Cu3In (space group Pm-3m, #221) | DFT-PBEsol | DOS within ~0.2 eV of EF 0.285 states/eV per atom | mean Fermi velocity ⟨vF⟩ 11.72 10⁵ m/s | VRH shear modulus G 42.43 GPa | VRH Young's modulus 115.0 GPa | c11 159.0 GPa | c12 118.6 GPa
CuBiOTe (space group P4/nmm, #129), -0.5% biaxial strain parallel to (001) | DFT-PBEsol (remark: doubtful) | DOS within ~0.2 eV of EF 0.107 states/eV per atom
Ge2In2STe4 (space group Cm), at 4 GPa | DFT-PBEsol | DOS within ~0.2 eV of EF 0.325 states/eV per atom
AgIn (space group R-3m, #166) | LDA+SOC | DOS within ~0.2 eV of EF 0.371 states/eV per atom
BaSrRu2O6 (space group Amm2, #38), uniaxial strain ∥ [100]: +2.4%, transverse dimensions constant | DFT-PBEsol | DOS within ~0.2 eV of EF 0.680 states/eV per atom | elastic strain energy 6.913 meV/atom | σ (uniaxial, tension positive) 7.580 GPa
B2 LuAu (space group Pm-3m) | DFT-PBEsol | DOS within ~0.2 eV of EF 0.480 states/eV per atom | mean Fermi velocity ⟨vF⟩ 7.190 10⁵ m/s | intraband plasma frequency ωp (isotropic average) 5.878 eV | direction-averaged ρλ 11.45 10⁻¹⁶ Ω m²
NbTi3Si2Ge2 (space group Pmmm, #47) | LDA (VWN) | DOS within ~0.2 eV of EF 0.628 states/eV per atom
MgIn3 (space group Pm-3m) | DFT-PBE | DOS within ~0.2 eV of EF 0.426 states/eV per atom | mean Fermi velocity ⟨vF⟩ 12.23 10⁵ m/s | VRH shear modulus G 6.41 GPa | VRH Young's modulus 18.13 GPa | c11 41.60 GPa | c12 32.85 GPa
ordered Ta0.5Nb0.5C (space group R-3m, #166) | DFT (LDA) | DOS within ~0.2 eV of EF 0.363 states/eV per atom
ordered Zr0.75Ti0.25N (space group P4/mmm, #123), -0.75% biaxial strain parallel to (001) | LAK | DOS within ~0.2 eV of EF 0.369 states/eV per atom
HfSn2Te3S2Se, sheet, +1% biaxial strain in its plane | DFT-r2SCAN | DOS within ~0.2 eV of EF 0.204 states/eV per atom | elastic strain energy 1.934 meV/atom | mean in-plane 2D stress (positive = tensile) 0.692 N/m
CoHf2 (space group Fm-3m, #225) | DFT-PBEsol | DOS within ~0.2 eV of EF 0.849 states/eV per atom | mean Fermi velocity ⟨vF⟩ 3.455 10⁵ m/s | VRH shear modulus G 23.17 GPa | VRH Young's modulus 65.78 GPa | c11 246.6 GPa | c12 80.43 GPa
Ni4MnGe3 (space group I4/mmm, #139), using the Ni4MnCu3 cell parameters | WC | DOS within ~0.2 eV of EF 0.858 states/eV per atom | DOS spin polarization near EF -26.23 % | maximum local spin moment 2.546 μ_B
InBAsSb (space group R3m, #160) | DFT (LDA) | DOS within ~0.2 eV of EF 0.364 states/eV per atom | mean Fermi velocity ⟨vF⟩ 8.477 10⁵ m/s
Si2CN (space group R-3m) | DFT-PBEsol | DOS within ~0.2 eV of EF 0.154 states/eV per atom | mean Fermi velocity ⟨vF⟩ 11.06 10⁵ m/s
rock salt chromium(III) nitride | PBEsol+SOC (remark: not the ground state) | DOS within ~0.2 eV of EF 1.224 states/eV per atom | mean Fermi velocity ⟨vF⟩ 2.435 10⁵ m/s | maximum local spin moment 1.735 μ_B [measured: ordered moment 2.4 μB (for Cr, in the orthorhombic phase below the Néel point, by neutron diffraction)]
HfZrW2Mo2 (space group Imm2, #44) | DFT-PBEsol | DOS within ~0.2 eV of EF 0.478 states/eV per atom
Cu2PbNP (space group P4/mmm, #123) | DFT-PBEsol | DOS within ~0.2 eV of EF 0.656 states/eV per atom
TiCrC2 (space group R-3m, #166), (11-20) in-plane biaxial strain of +1.6%, no out-of-plane cell relaxation | DFT (LDA) | DOS within ~0.2 eV of EF 0.506 states/eV per atom | mean Fermi velocity ⟨vF⟩ 2.717 10⁵ m/s
MoSi2-type Hf2Cu | DFT-PBE | DOS within ~0.2 eV of EF 0.484 states/eV per atom | mean Fermi velocity ⟨vF⟩ 3.969 10⁵ m/s
TiSnSe4, sheet, +1% biaxial strain in its plane | LDA+SOC (remark: doubtful) | DOS within ~0.2 eV of EF 0.222 states/eV per atom
CeHfN2 (space group P4/mmm) | LDA (VWN) | DOS within ~0.2 eV of EF 0.692 states/eV per atom | mean Fermi velocity ⟨vF⟩ 4.100 10⁵ m/s
AgCu3Co2Sn2 (space group Amm2, #38) | DFT-PBE | DOS within ~0.2 eV of EF 0.702 states/eV per atom | DOS spin polarization near EF -33.54 % | maximum local spin moment 0.879 μ_B
CoAg3 (space group Cmmm, #65) | vdW-DF-C09 | DOS within ~0.2 eV of EF 0.836 states/eV per atom | mean Fermi velocity ⟨vF⟩ 3.830 10⁵ m/s | DOS spin polarization near EF -65.43 % | maximum local spin moment 1.722 μ_B